{"compound": "orthorhombic CsCd2F5·2H2O", "space_group": "#71", "method": "r2SCAN+rVV10", "exfoliation energy [meV/Å^2]": 112.1}
{"compound": "tetragonal Al5Ir5Os5Ti2ZrHf2", "space_group": "#99", "system": "(1 1 0) surface", "method": "r2SCAN", "γ_surf [J m⁻²]": 2.31}
{"compound": "orthorhombic PrClF2", "space_group": "#62", "method": "r2SCAN+rVV10", "shear modulus of elasticity [GPa]": 33, "elastic modulus (E) [GPa]": 84}
{"compound": "rhombohedral Ni13Ca3Sr", "space_group": "#160", "method": "r2SCAN", "crystallographic density D_x [g/cm³]": 6.42, "energy relative to the most stable decomposition products [meV per atom]": 66, "cohesive energy [eV atom⁻¹]": 4.06, "electronic DOS g(E_F) [per eV per atom]": 0.73}
{"compound": "cubic Ir3La4", "space_group": "#220", "method": "r2SCAN+rVV10", "shear modulus of elasticity [GPa]": 21, "elastic modulus (E) [GPa]": 59}
{"compound": "paraelectric Al2BaO4", "measured": "Al2BaO4 (P63): optical gap = 6.5 eV (roughly, at 10 K, by ultraviolet excitation spectroscopy, on a powder)", "method": "HSE06", "calculated minimum direct energy gap [eV]": 5.81}
{"compound": "trigonal CoMn2V2Ti", "space_group": "#164", "method": "r2SCAN", "maximum local moment m_max [μ_B]": 1.25, "μ_0M_s [T]": 0.21, "absolute value of the spin polarization at E_F [%]": 62}
{"compound": "tetragonal Sn2Pd", "space_group": "#127", "method": "r2SCAN", "magnetic moment per atom [μ_B/atom]": 0.00}
{"compound": "monoclinic Hf29InN40", "space_group": "#8", "method": "r2SCAN", "bulk modulus B_0 [GPa]": 204}
{"compound": "monoclinic Cu6GdLa17O36", "space_group": "#12", "method": "r2SCAN+U", "crystallographic density D_x [g/cm³]": 6.51, "energy relative to the most stable decomposition products [meV per atom]": 14}
{"compound": "triclinic Hf15PdO32", "space_group": "#1", "system": "gap: HSE06", "method": "the Bethe-Salpeter equation (on r2SCAN's bands)", "BSE-calculated electron–hole binding energy of the lowest-lying spin-singlet exciton [eV]": 1.501, "E(S_1) − E(T_1) [meV]": 388.1}
{"compound": "Cr2C", "space_group": "Pnnm", "system": "(111) surface", "method": "r2SCAN", "γ_surf [J m⁻²]": 2.49}